Calculated properties

ordered ZnSe0.5Te0.5 [I-42d, No. 122] by r²SCAN → calculated band-gap energy 1.79 eV; vs measured: ZnSe0.5Te0.5 (alloy, F-43m): band gap = 2.12 eV
WMoSSe3 [P21/m], sheet, 2 layers by LDA → calculated band-gap energy 1.12 eV
VSe2 [Cmce, No. 64], atomically thin sheet, 1 monolayer by r2SCAN+D3(BJ) → calculated band-gap energy 0.65 eV
β-CuCNS [R3m, No. 160] by HISS+SOC → calculated band-gap energy 4.03 eV; vs measured: band gap = 3.6 eV (beta, hexagonal (rhombohedral), powder, UV-visible absorption)
V7Co6(10-11) surface [R-3m, No. 166], 8.0 Å thick film by vdW-DF2 → calculated band-gap energy 0.00 eV
MgPdF6 [R-3], (10-10) surface, 4.3 Å film by HSE → calculated band-gap energy 1.38 eV
V5Mo3(110) surface [P4/mmm, No. 123], 4.3 Å thick film by HSE → calculated band-gap energy 0.00 eV
W5RuIr4 [P4/mmm, No. 123] by GGA-PBEsol → calculated band-gap energy 0.00 eV